Simulation summary

DFT-PBEsol predicts that the (11-20) facet of AlB2-type ScB2 (10.9 Å film) has a work function of 3.74 eV. Experimentally, it has a work function of 5 eV (single crystal, (11-20) face, synchrotron X-ray photoemission).
r2SCAN+rVV10 gives the (1 0 0) facet of YRh2Ge2 [I4/mmm] (6.1 Å film) a work function of 4.29 eV.
DFT-PBEsol gives the (11-20) facet of ThHg2 [P6_3/mmc] (4.8 Å film) a work function of 4.14 eV.
DFT-PBE predicts that the (111) surface of Ni [Fm-3m] (10.2 Å film) has a work function of 5.03 eV. When it is measured, the work function is 5.22 eV (fcc, single crystal, (111) face, thermionic emission).
DFT-PBE gives the (001) surface of CoAl2 [P2/m] (19.0 Å film) a work function of 4.40 eV.
PBE+D3 gives Cl(S) (next to 2 Ga and 1 In) in a sheet of In3Ga3S2Se4 (16.7% Cl) a work function of 4.08 eV.
DFT-HSE06 gives neutral Ge(Sb) (site 2 of 2) in a sheet of GeSb2Se4 (28-atom cell) (remark: doubtful) a work function of 5.43 eV.
DFT-PBE predicts that the (0 1 0) facet of Mo2AsP [Pmc2_1] (6.4 Å film) has a work function of 3.43 eV.
RPBE predicts that a film with its surfaces parallel to the (0001) planes of InAl3 (about 8 Å thick, with Cd for the outermost In) (remark: doubtful) has a work function of 3.93 eV.
r2SCAN+rVV10 gives an atomically thin sheet of beta-H2CoO2 (2 layers) a work function of 1.86 eV.
PBE+D3 predicts that the (1 0 0) facet of Mg3Zn2O5 [C2/m] (8.7 Å film) has a work function of 5.24 eV.
DFT-PBEsol predicts that the (11-20) facet of TiTaC2 [R-3m] (6.2 Å film) has a work function of 4.12 eV.
DFT-r2SCAN predicts that the (1 0 0) facet of AlB2N2P [Imm2] (6.4 Å film) has a work function of 4.24 eV.
DFT-PBEsol gives a (110) film of MnCo2Si (about 8 Å thick, with Ni for the outermost Co) a work function of 4.84 eV.
DFT-PBE gives the (0 0 1) facet of AuCuSn2 [Pnnm] (6.6 Å film) a work function of 4.44 eV.
DFT-PBE predicts that a film with its surfaces parallel to the (10-10) planes of MoC (about 8 Å thick, with P for the outermost C) has a work function of 4.94 eV.
DFT-r2SCAN gives Bi(Se) in a sheet of TaSe2 (1 in 24) (remark: doubtful) a work function of 5.45 eV.
PBE+D3 gives the (1 1 0) facet of In [Im-3m] (8.1 Å film) a work function of 3.91 eV. Experimentally, In (tetragonal, In type, I4/mmm) has a work function of 4.08 eV.
r2SCAN+SOC predicts that the (1 1 1) facet of Ag [Fm-3m] (11.7 Å film) has a work function of 4.47 eV. In the lab, it shows a work function of 4.6 eV (single crystal, (111) face, UPS secondary electron cutoff).
DFT (LDA) gives an atomically thin sheet of ZrSeTe [P3m1] (1 layer) (remark: doubtful) a work function of 5.24 eV.
DFT-PBE predicts that the (1 0 1) facet of ThCr2Si2-type LaCo2P2 [I4/mmm] (7.1 Å film) has a work function of 4.22 eV.
DFT-PBE predicts that the (0 0 1) facet of MgHg2 [C2/m] (6.8 Å film) has a work function of 2.80 eV.
DFT-PBE predicts that a (001) film of TaC (about 11 Å thick, with Zr for the outermost Ta) has a work function of 2.99 eV.
DFT (LDA) gives the (1 0 1) facet of Cr2In [I4/mmm] (8.6 Å film) a work function of 3.99 eV.
DFT-PBE predicts that the (100) surface of CaSc2CO2 [I4/mmm] (5.9 Å film) has a work function of 2.53 eV.
DFT-r2SCAN gives the (11-20) facet of Si2CGe [R3m] (6.7 Å film) a work function of 4.66 eV.
r2SCAN+D4 predicts that the (1 0 0) facet of SrCdSi3 [I4mm] (4.6 Å film) has a work function of 3.99 eV.
DFT-PBEsol predicts that the (0 1 0) facet of orthorhombic FeB4 (7.9 Å film) has a work function of 5.83 eV.
PW91 gives the (11-20) facet of CdZn [P-6m2] (7.3 Å film) a work function of 4.08 eV.
DFT-r2SCAN gives the (0001) facet of WCoAl [P3_112] (8.5 Å film) a work function of 4.61 eV.
DFT-PBE gives the (1 1 0) facet of gamma-TiAl (10.0 Å film) a work function of 4.04 eV.
DFT-r2SCAN predicts that the (110) surface of CoCuAl [I4mm] (8.0 Å film) has a work function of 4.77 eV.